rev-vdW-DF2 predicts that SNF (P-421c) (at 2 GPa) has a median optical excitation energy of 7.697 eV.
PBEsol+SOC predicts that NiGaSi2O6 (R3, #146) has a magnetization M of 0.11 μB/atom.
HSEsol+SOC predicts that titanium gallium carbide (Ti3GaC) (Pm-3m, #221) has a volume per atom of 13.8 Å³ per atom.
OFR2 gives Pb4CdS4Se (R3m, #160) a calculated minimum direct band gap of 0.665 eV.
DFT-HSE06 predicts that lead tin telluride (PbSnTe2) (P4/mmm, #123) has a calculated band-gap energy of 0.31 eV.
DFT-HSE06 predicts that CV2 (P-3m1) (+2% biaxial strain in the (11-20) plane, other dimensions held) has a Fermi-surface average of vF of 2.671 10⁵ m/s, a strain energy of 15.20 meV/atom and an average in-plane stress (tensile positive) of 10.90 GPa.
HISS predicts that UBi (Fm-3m) has a volume per atom of 35.3 Å³ per atom. In the lab, it shows a volume of 32.22 Å³/atom (diffraction).
AM05 gives intermetallic CoAgSn6 (R-3, #148) a calculated band-gap energy of 0.00 eV.
DFT-PBEsol gives FeNi4Zn2Sn (P4/mmm) (remark: not the ground state; doubtful) a cell length c of 6.168 Å.
PET-OMat-S (machine-learned potential) gives cadmium molybdenum fluoride (CdMoF6) (R-3, #148) ((0001) in-plane biaxial strain of -0.8%) (remark: doubtful: it relaxed to a cell whose proportions differ from the given one's by over 8%) a strain energy of 0.055 meV/atom and an average in-plane stress (tensile positive) of -0.053 GPa.
DFT-r2SCAN gives Al8N2AsP3Sb2 (C2, #5) (lattice parameters set to Ga8N2AsP3Sb2 values) an optical absorption threshold at 10 per micron of 2.278 eV, a reflectance R at λ = 589 nm of 33.91 %, a refractive index n (λ = 589 nm) of 3.785, an optical constant k at λ = 589 nm of 0.098, a refractive index n (λ = 193 nm) of 1.716 and an optical constant k at λ = 193 nm of 2.516.
HSE06+D3(BJ) gives C22H12Se4 (P-1) a calculated minimum direct band gap of 2.361 eV.